{"formula": "PaTe3", "sg": "P2_1/m", "xc": "vdW-DF3-opt2", "heat of formation [eV/atom]": -0.74}
{"formula": "K11InP4O16", "sg": "P1", "xc": "r2SCAN+rVV10", "heat of formation [eV/atom]": -2.36}
{"formula": "sodium holmium fluoride", "sg": "I4/mcm", "xc": "r2SCAN0", "heat of formation [eV/atom]": -4.12, "observed": "NaHoF4 (alloy, P-6): formation enthalpy = -2308 kJ/mol (298 K, oxide melt solution calorimetry)"}
{"formula": "aluminum monoxycarbide", "sg": "Pmc2_1", "xc": "r2SCAN", "heat of formation [eV/atom]": -1.43}
{"formula": "ordered ZnSe0.5S0.5", "sg": "P-4m2", "xc": "r2SCAN", "heat of formation [eV/atom]": -0.91}
{"formula": "PtIr2Ni2", "sg": "I4/mmm", "xc": "r2SCAN", "heat of formation [eV/atom]": -0.03}
{"formula": "InPtTiLi", "sg": "F-43m", "xc": "r2SCAN", "heat of formation [eV/atom]": -0.75}
{"formula": "ZnBe2As2", "sg": "P-4m2", "xc": "r2SCAN", "heat of formation [eV/atom]": -0.17}
{"formula": "InSn", "sg": "P4/mmm", "xc": "r2SCAN+rVV10", "heat of formation [eV/atom]": 0.09}
{"formula": "FeNiF4", "sg": "Cmmm", "xc": "r2SCAN+U", "heat of formation [eV/atom]": -2.41}
{"formula": "GaIn2Te4", "sg": "R-3m", "xc": "optB86b-vdW", "heat of formation [eV/atom]": -0.25}
{"formula": "NbHfBaKO6", "sg": "F-43m", "xc": "r2SCAN", "heat of formation [eV/atom]": -3.22}
{"formula": "iron dioxide", "sg": "I-42d", "xc": "r2SCAN+U", "heat of formation [eV/atom]": -0.97}
{"formula": "BaBi2", "sg": "Cmcm", "xc": "PBEsol", "heat of formation [eV/atom]": -0.68}
{"formula": "Ag2CdTiTe4", "sg": "I-42m", "xc": "r2SCAN", "heat of formation [eV/atom]": -0.41}
{"formula": "Mg3Pb2Ca2Tl2Ge4S16", "sg": "I-42d", "xc": "HSE06", "heat of formation [eV/atom]": -0.94}
{"formula": "SnTm2S5", "sg": "Imm2", "xc": "r2SCAN", "heat of formation [eV/atom]": -1.66}
{"formula": "GeSbAsTe", "sg": "R3m", "xc": "r2SCAN+rVV10", "heat of formation [eV/atom]": -0.02}
{"formula": "In3KCl6", "sg": "Pmc2_1", "xc": "r2SCAN+rVV10", "heat of formation [eV/atom]": -1.38}
{"formula": "thionyl fluoride", "sg": "Pmn2_1", "xc": "r2SCAN+rVV10", "heat of formation [eV/atom]": -1.63}
{"formula": "Sc2MgTiB4N2", "sg": "P2/m", "xc": "r2SCAN", "heat of formation [eV/atom]": -1.20}
{"formula": "TlCuHfSe3", "sg": "Cmcm", "xc": "r2SCAN", "heat of formation [eV/atom]": -1.00}
{"formula": "PtLi2Si3", "sg": "P6_3/mmc", "xc": "r2SCAN", "heat of formation [eV/atom]": -0.53}
{"formula": "Cr2Np2C3", "sg": "C2/m", "xc": "r2SCAN", "heat of formation [eV/atom]": -0.23}
{"formula": "copper(I) telluride", "sg": "Fm-3m", "xc": "r2SCAN", "heat of formation [eV/atom]": 0.09, "observed": "Cu2Te (phase not stated): formation enthalpy = -10 kcal/mol, or -0.145 eV/atom (298 K)"}
{"formula": "Be4GeTe5", "sg": "P3m1", "xc": "r2SCAN+rVV10", "heat of formation [eV/atom]": -0.34}
{"formula": "Sn8Hg", "sg": "Pmm2", "xc": "r2SCAN+rVV10", "heat of formation [eV/atom]": 0.06}
{"formula": "AlFeK2O4", "sg": "I-4", "xc": "r2SCAN+U", "heat of formation [eV/atom]": -2.31}
{"formula": "Hf3ScC4", "sg": "Pm-3m", "xc": "r2SCAN", "heat of formation [eV/atom]": -0.92}
{"formula": "orthorhombic NiPrO3", "xc": "r2SCAN", "heat of formation [eV/atom]": -2.43}
{"formula": "Na2MgBi2", "sg": "P4/nmm", "xc": "r2SCAN+rVV10", "heat of formation [eV/atom]": -0.42}
{"formula": "AlLaSr2Ge2O9", "sg": "Cmcm", "xc": "r2SCAN", "heat of formation [eV/atom]": -2.86}